Computed values

We ran DFT (PBEsol) on HfCuGa (#187) and found that its volume is 15.8 Å³/atom.
We ran DFT (PBEsol) on Ti4CuAg (#123) and found that its volume is 15.7 Å³/atom.
We ran hybrid DFT (HSE06) on CuSiAsTe (R3m) and found that its volume is 23.5 Å³/atom.
We ran DFT (PBEsol) on Mg2CdZnSe4 (P-42m) and found that its volume is 25.7 Å³/atom.
We ran PET-OMat-S (machine-learned potential) on chalcostibite CuSbS2 (#62) (+1.2% strain applied along the [100] axis) and found that its volume is 21.4 Å³/atom. Experimentally, unstrained CuSbS2 (Pnma) has a volume of 20.70 Å³/atom (diffraction).
When monoclinic AlNbO4 (C2/m) (+2% biaxial strain in the (001) plane) is calculated with PET-MAD-S 1.6+D3(BJ) (machine-learned potential), the volume is 12.0 Å³/atom.
When BeZnAt4 (#5) is calculated with r2SCAN+D3(BJ), the volume is 39.3 Å³/atom.
We ran DFT (PBEsol) on W2Mo (#65) and found that its volume is 15.6 Å³/atom.
When Mg2CdTe3 (#9) is calculated with DFT (PBEsol), the volume is 33.6 Å³/atom.
We ran hybrid DFT (HSE06) on beta-ZrSi (#63) (+1.2% strain applied along the [010] axis) and found that its volume is 17.6 Å³/atom. Experiment gives unstrained ZrSi (Cmcm) a volume of 17.49 Å³/atom (diffraction).
We ran PBEsol+D3(BJ) on MgAgCl3 (R-3) (+4.5% biaxial strain in the (0001) plane) and found that its volume is 21.0 Å³/atom.
We ran DFT (PBEsol) on CaPb2SnTe4 (P4/mmm) and found that its volume is 32.5 Å³/atom.
When Zn2Sn2AsSb3 (#5) is calculated with DFT (r2SCAN), the volume is 29.9 Å³/atom.
When VMoAs2 (#164) is calculated with DFT (PBEsol), the volume is 15.2 Å³/atom.
We ran MS0 on LaAgIn2 (#160) and found that its volume is 24.7 Å³/atom.
We ran DFT (r2SCAN) on LaZrNi4Ga2 (#187) and found that its volume is 16.2 Å³/atom.
When MgBe3S2Te2 (#160) is calculated with hybrid DFT (HSE06), the volume is 20.4 Å³/atom.
We ran DFT (PBEsol) on Li4HCl2Br (#10) and found that its volume is 15.9 Å³/atom.
When rock-salt ScN is calculated with HSEsol, the volume is 11.1 Å³/atom. Measurements on ScN (Fm-3m) find a volume of 10.94 Å³/atom (diffraction).
We ran PET-OMat-S+D3(BJ) (machine-learned potential) on BaAg2SiSe2S2 (#42) and found that its volume is 24.0 Å³/atom.
We ran r2SCAN+rVV10 on ZrW2S5Se (Cm) and found that its volume is 20.3 Å³/atom.
We ran PET-MAD-S 1.6 (machine-learned potential) on Cu2HgGeTe2SSe (#8) and found that its volume is 25.1 Å³/atom.
When InGa2As2Sb (Cm) is calculated with r2SCAN+SOC, the volume is 26.7 Å³/atom.
We ran hybrid DFT (HSE06) on Ga5AlP4Sb2 (#25) (+0.75% biaxial strain parallel to (001)) and found that its volume is 23.2 Å³/atom.
We ran DFT (PBEsol) on BaSrNb2O6 (#225) (under 7.5 GPa pressure) and found that its volume is 12.8 Å³/atom.
When wurtzite AlP (P63mc) (at 2 GPa) is calculated with DFT (r2SCAN), the volume is 20.1 Å³/atom.
When Ba2TaO4 (I4/mmm) is calculated with DFT (PBEsol), the volume is 15.7 Å³/atom.
We ran MACE-MPA-0 (machine-learned potential) on HfNbV4 (#216) and found that its volume is 15.5 Å³/atom.
We ran hybrid DFT (HSE06) on ordered Lu2Te0.5S2.5 (#6) and found that its volume is 25.8 Å³/atom.
We ran DFT (PBEsol) on NiAlSn (#216) and found that its volume is 16.9 Å³/atom.
When SrZnC2O6 (R-3) (+0.75% biaxial strain in the (10-10) plane) is calculated with hybrid DFT (HSE06), the volume is 11.8 Å³/atom.
We ran DFT (PBEsol) on AlB2N3 (Imm2) (-1.5% uniaxial strain along [010]) and found that its volume is 7.2 Å³/atom.